[GGA-PBEsol] tetragonal NbRu5Al4 intermetallic (space group P4/mmm, No. 123): cell volume per atom = 13.7 Å³/atom
[r²SCAN] In2SnBi2 (space group C2/m): cell volume per atom = 29.7 Å³/atom
[MS-B86bl] NbPd2Pt (space group P4/mmm): cell volume per atom = 15.3 Å³/atom
[AM05] hexagonal MgAl5 intermetallic (space group P-62m, No. 189): cell volume per atom = 17.0 Å³/atom
[vdW-DF3-opt2] rhombohedral Li5NCl2 (space group R-3m, No. 166): cell volume per atom = 13.5 Å³/atom
[GFN1-xTB (tight binding)] tetragonal ordered Ga0.2Al0.8P (space group I-4, No. 82), +0.8% biaxial strain in the (001) plane: cell volume per atom = 21.8 Å³/atom
[r²SCAN] trigonal InAl2P2Sb (space group P3m1, No. 156), +1.2% biaxial strain in the (0001) plane: cell volume per atom = 25.3 Å³/atom
[GGA-PBEsol] tetragonal SrHgIn2Ge (strontium mercury indium germanide) (space group I4mm, No. 107): cell volume per atom = 26.0 Å³/atom
[SevenNet-0 (machine-learned potential)] tetragonal Ta4AlW5 intermetallic (space group P4/mmm, No. 123), -0.5% biaxial strain in the (001) plane: cell volume per atom = 16.8 Å³/atom
[GGA-PBEsol] tetragonal ordered Hf1.5Ti0.5CN (space group P4mm, No. 99): cell volume per atom = 11.4 Å³/atom
[r²SCAN] Ta5Cr (space group P4/mmm): cell volume per atom = 17.0 Å³/atom
[LDA] monoclinic palladium selenite (PdSeO3) (space group P21/m, No. 11): cell volume per atom = 14.1 Å³/atom; vs lab value: volume = 15.14 Å³/atom (193 K, diffraction)
[GGA-PBEsol] Pd3Ga2 (space group I4/mmm): cell volume per atom = 14.3 Å³/atom
[PET-OMat-S (machine-learned potential)] triclinic Pb3SiGe8 (space group P1, No. 1): cell volume per atom = 28.0 Å³/atom
[r²SCAN] Sc2PdAl6 (space group P-3m1): cell volume per atom = 17.6 Å³/atom
[PET-OMAD-S (machine-learned potential)] CaIn2O4 (space group Cmcm): cell volume per atom = 12.6 Å³/atom
[BLYP] trigonal Lu2ZrN3 (lutetium zirconium nitride) (space group P-3m1, No. 164): cell volume per atom = 13.4 Å³/atom
[PET-OMat-S (machine-learned potential)] tetragonal ordered Ba0.5Ca0.5In0.25Ga0.75Al (space group I4mm, No. 107): cell volume per atom = 27.1 Å³/atom
[SevenNet-0 (machine-learned potential)] monoclinic Y6C2NO3 (space group C2/m, No. 12), at 4 GPa: cell volume per atom = 14.7 Å³/atom
[GGA-PBEsol] hexagonal IrRh intermetallic (space group P-6m2, No. 187): cell volume per atom = 13.8 Å³/atom
[r²SCAN] cubic V2MoRe intermetallic (space group F-43m, No. 216): cell volume per atom = 14.1 Å³/atom
[HSE06+D3(BJ)] trigonal ordered TiS0.5Se0.5Te (space group P3m1, No. 156): cell volume per atom = 21.9 Å³/atom
[GGA-PBEsol] tetragonal CuHg2GaTe4 (copper mercury gallium telluride) (space group I-4, No. 82): cell volume per atom = 30.3 Å³/atom
[r²SCAN] tetragonal Fe6ZnGe (iron zinc germanide) (space group P4/mmm, No. 123), -0.8% biaxial strain in the (001) plane: cell volume per atom = 12.0 Å³/atom
[PET-MAD-S 1.6 (machine-learned potential)] Mg2ScAl3O8 (space group R-3m): cell volume per atom = 10.0 Å³/atom
[r²SCAN-L] CdAgCl3 (space group P-31m): cell volume per atom = 24.7 Å³/atom
[r²SCAN] BaAg2GeS4 (space group I222): cell volume per atom = 23.9 Å³/atom; vs lab value: BaAg2GeS4 (I-42m): volume = 23.36 Å³/atom (diffraction)
[GGA-PBEsol] orthorhombic GaAl2N3 (gallium aluminum nitride) (space group Immm, No. 71), -0.8% uniaxial strain along [010]: cell volume per atom = 8.6 Å³/atom
[MACE-MPA-0 (machine-learned potential)] cubic Nb6AlBi intermetallic (space group Pm-3, No. 200): cell volume per atom = 18.6 Å³/atom
[rev-vdW-DF2] cubic WNb intermetallic (space group Fd-3m, No. 227): cell volume per atom = 16.7 Å³/atom
[r²SCAN+D3(BJ)-ATM] In2GaAlSb4 (space group Amm2): cell volume per atom = 31.6 Å³/atom
[GGA-PBEsol] hexagonal Hf5Ta intermetallic (space group P-62m, No. 189): cell volume per atom = 20.9 Å³/atom